Crystal & Space group & Case & Theory & Result & experimental value \\
\hline
Zr4RhPd & I422 & - & DFT-r2SCAN & formation energy -0.53 eV atom⁻¹ & - \\
NbSe$_{2}$IBr & Cm & - & DFT-HSE06 & theoretical E$_{gap}$ 1.79 eV & - \\
Ag$_{2}$HgI$_{4}$ (silver tetraiodomercurate) & P-42m & - & DFT-HSE06 & theoretical E$_{gap}$ 2.03 eV & Ag2HgI4 (I-4): band gap = 2.45 eV (nanostructure, diffuse reflectance) \\
LiGaSi$_{2}$N$_{4}$ & Pc & - & DFT-r2SCAN & theoretical smallest valence-to-conduction band separation at the same k-point 4.55 eV & - \\
ZnHf$_{2}$N$_{3}$ & R3m & wavelength: 633, thickness: 10 & DFT-PBEsol & lowest plasma energy ħω_p over all polarisations 1.90 eV; transparency bandwidth above the lowest plasmon energy 0.33 eV; reflectivity R(λ = 633 nm) 28 %; plasmonic figure of merit −ε′/ε″ at 633 nm 0.00; L* 67; a* (redness/greenness) -10 & - \\
FeOCl-type zirconium nitride iodide & - & - & DFT-r2SCAN & electron DOS mass 1.25 m0; electron effective mass in the lightest direction 0.31 m0; splitting between the lowest and next conduction bands at the conduction band minimum 1.80 eV; valence-band DOS effective mass 0.70 m0; hole effective mass in the lightest direction 0.19 m0; hole effective mass in the heaviest direction 1.77 m0 & - \\
Li2Mg2In & R-3m & - & DFT-r2SCAN & mean atomic volume 19.6 Å³ per atom & - \\
YRh$_{2}$Si$_{2}$ & I4/mmm & - & DFT-r2SCAN & magnetic moment 0.00 μ_B/atom & - \\
KCuThTe$_{3}$ & Cmcm & - & DFT-r2SCAN & static dielectric constant 13.4 & - \\
LiBe$_{2}$AlS$_{4}$ & I-4 & - & DD-r²SCANH & minimum direct energy gap less the fundamental gap with the dielectric-dependent hybrid DD-r²SCANH 0.00 eV & - \\
CuCdTeI & P3m1 & - & DFT-HSE06 & magnetic moment 0.00 μ_B/atom & - \\
KCdSb & P4/nmm & - & DFT-r2SCAN & mean atomic volume 32.2 Å³ per atom & - \\
zinc-blende GaP & F-43m & carriers: holes & PBEsol, with the gap widened to HSE06's & optical dielectric constant ε$_{∞}$ with the gap opened to match HSE06 9.5; static dielectric constant ε$_{0}$ with a scissor correction to the HSE06 gap 11.5 & - \\
AgAlCl$_{4}$ (silver tetrachloroaluminate) & I-42m & - & r²SCAN+rVV10 & mean atomic volume 25.3 Å³ per atom & - \\
Rb$_{3}$LuF$_{6}$ & P2$_{1}$/c & - & DFT-r2SCAN & mean atomic volume 19.5 Å³ per atom & - \\
CaPt2Al2 & I4/mmm & wavelength: 633, thickness: 10 & DFT-PBEsol & lowest plasma energy ħω_p over all polarisations 4.93 eV; ratio of the two largest principal plasma energies (smaller/larger) 1; reflectivity R(λ = 633 nm) 75 %; plasmonic figure of merit −ε′/ε″ at 633 nm 1.27; L* 87; a* (redness/greenness) -5 & - \\
CsIrS2 & P6_3/mmc, No. 194 & - & r²SCAN, harmonic & r²SCAN average force constant of cesium 50 N/m & - \\
ZrSnN2 & R-3m & - & DFT-r2SCAN & volumetric mass density 6.94 g/cm³; crystal binding energy relative to isolated atoms 5.29 eV atom⁻¹ & - \\
La$_{3}$Pt$_{4}$ & R-3 & - & r²SCAN, from the Fermi surface & average plasma frequency 2.38 eV & - \\
AgP8I & Pm & - & DFT-HSE06 & theoretical E$_{gap}$ 1.15 eV & - \\
LiCa$_{2}$BC$_{2}$ & P4/mbm & - & DFT-r2SCAN & mean atomic volume 15.5 Å³ per atom & - \\
LaBi$_{3}$S$_{6}$ & P2$_{1}$/m & - & DFT-HSE06 & theoretical smallest valence-to-conduction band separation at the same k-point 2.05 eV; theoretical fundamental gap including spin–orbit effects 1.31 eV & - \\
SrAu & Cmcm & - & DFT-r2SCAN & lowest plasma energy ħω_p over all polarisations 3.76 eV; solar absorptance α$_{s}$ (flat surface) 43 %; plasmonic figure of merit −ε′/ε″ at 633 nm 0.79; reflectivity R(λ = 633 nm) 57 %; T$_{vis}$ (daylight, 10 nm thick film) 57 %; variation of reflectance R with polarisation at 633 nm 22 points & - \\
SrPd$_{5}$P$_{3}$ & Cmcm & - & DFT-r2SCAN & formation energy -0.71 eV atom⁻¹ & - \\